Simulation summary

orthorhombic iridium monosilicide, (010) surface plane
functional: LDA
work function: 5.11 eV
experiment: IrSi (Pnma): work function = 5.08 eV (photoemission in UHV)